We ran HSE03 on Ag3Cu [P4/mmm] and found that its computed bandgap energy is 0.00 eV.
We ran OFR2 on Cu2CdGeSeSTe2 [Cm] and found that its density of states N(E) averaged over approximately E_F ± 0.2 eV is 0.041 states/eV per atom.
We ran LAK on Ge3Si [P-4m2] (at 4 GPa) (remark: doubtful) and found that its conduction-band effective mass is 0.26 mₑ.
We ran DFT-PBEsol on Sr2AlVO6 [Fm-3m] and found that its lattice parameter a is 7.578 Å, its crystal density is 5.330 g/cm3 and its mean nearest-neighbor separation is 2.043 Å.
When SrIrGe2 [R-3m] is calculated with DFT-PBEsol, the cell volume per atom is 20.7 Å³ per atom.
When CS14 [R-3m] (at 3 GPa) is calculated with rVV10, the lowest optical-branch frequency at the BZ center (negative for an imaginary mode) is 38.26 1/cm.
When PbSO [P21212] is calculated with LAK (remark: doubtful: it includes the strain energy of another functional's geometry), the enthalpy of formation is -0.66 eV per atom.
We ran HSE12 on Y2PdTe [R3m] and found that its cell volume per atom is 27.3 Å³ per atom.
We ran PET-OMAD-S (machine-learned potential) on Mg2YAs2 [P-3m1] and found that its elastic tensor component C44 is 47.12 GPa, its VRH Poisson's ratio is 0.271, its longitudinal sound velocity v_l (polycrystalline) is 5.091 km/s, its shear sound speed (polycrystalline) is 2.856 km/s and its elastic-constant Debye temperature T_D is 338.4 K.
We ran DFT-HSE06 on B2Al4P5As [P3m1] (+1.5% biaxial strain in the (0001) plane) and found that its lowest optical-branch frequency at the BZ center (negative for an imaginary mode) is 63.20 1/cm.
When Be2ZnSSe2 [Cmc21] is calculated with DFT-PBEsol, the computed bandgap energy is 3.07 eV.
We ran DFT (LDA) on Al4P3As [I-42m] (+2.4% uniaxial strain along [001], other dimensions held) and found that its computed lowest direct bandgap is 1.461 eV.
When KBaSb [P63/mmc] is calculated with mBEEF, the harmonic mean of the directional hole effective masses is 0.233 mₑ.
We ran HSE06+BSE on Cs3NaMoWO8 [P3m1] (-0.5% biaxial strain in the (0001) plane) and found that its electron–hole binding energy of the lowest direct excitonic state is 3.027 eV, its optical gap (lowest bright exciton) is 4.409 eV and its real part of the complex refractive index at 589 nm with excitonic effects is 1.788.
When CsKScBiSe4 [P2/m] is calculated with DFT-PBEsol (remark: doubtful), the conduction-band effective mass is 0.37 mₑ.
When In2Ga2AlAs5 [Imm2] is calculated with DFT-r2SCAN, the harmonic mean of the directional hole effective masses is 0.120 mₑ.
We ran rVV10 on TiZrSnS6 [Cm] (+1.6% biaxial strain in the (001) plane) and found that its cell volume per atom is 22.9 Å³ per atom.
We ran RPA@r2SCAN on Ir2RhAg [Pmm2] and found that its enthalpy of formation is 0.25 eV per atom.
We ran HSE06+D3(BJ) on ReSeTe [Pm] and found that its cell volume per atom is 21.2 Å³ per atom.
When rhombohedral LaCuO3 (+2.4% uniaxial strain along [0001], other dimensions held) is calculated with AM05, the density of states N(E) averaged over approximately E_F ± 0.2 eV is 0.284 states/eV per atom.
We ran DFT-r2SCAN on Sr2TlIO6 [R3] and found that its computed lowest direct bandgap is 3.038 eV.
When Co3Si [P63/mmc] (+1% biaxial strain in the (10-10) plane) is calculated with PET-MAD-S 1.6 (machine-learned potential) (remark: without LO-TO splitting), the highest phonon wavenumber at q = 0 (without LO–TO splitting) is 369 1/cm.
When ZrNb3C3 [R3m] is calculated with DFT-HSE06, the computed bandgap energy is 0.00 eV.
When A15 V3Ir [Pm-3n] (+3% uniaxial strain along [001], other dimensions held) is calculated with DFT-HSE06, the density of states N(E) averaged over approximately E_F ± 0.2 eV is 0.341 states/eV per atom, the total energy per atom referenced to zero strain is 18.40 meV atom⁻¹ and the tension-positive uniaxial stress is 14.38 GPa.
When strontium stannate [R-3] is calculated with DFT-PBEsol (remark: without LO-TO splitting), the highest phonon wavenumber at q = 0 (without LO–TO splitting) is 594 1/cm.
When TiMo5 [Cmmm] (on the lattice of VMo5) is calculated with HSE03 (remark: without LO-TO splitting), the highest phonon wavenumber at q = 0 (without LO–TO splitting) is 310 1/cm.
We ran DFT-r2SCAN on HgGa7 [Fm-3m] and found that its K_0 is 58 GPa.
When YCd2PO6 [R-3] is calculated with HISS, the lowest optical-branch frequency at the BZ center (negative for an imaginary mode) is 70.05 1/cm.
Experiment gives unstrained MnFe2Si (Fm-3m) a volume of 10.92 Å³/atom (diffraction). When MnFe2Si [Fm-3m] (-1.6% biaxial strain in the (110) plane) is calculated with DFT-r2SCAN, the cell volume per atom is 10.5 Å³ per atom.
When lithium cadmium borate [P-1] is calculated with M06-2X, the computed bandgap energy is 7.28 eV.
We ran WC on Cs2Sr2PBi [P4mm] (+3% biaxial strain in the (100) plane) and found that its computed bandgap energy is 0.68 eV.
We ran DFT-PBEsol on LuNbGe4 [Amm2] (remark: doubtful: it relaxed to a cell whose proportions differ from the given one's by over 8%) and found that its cell volume per atom is 17.6 Å³ per atom.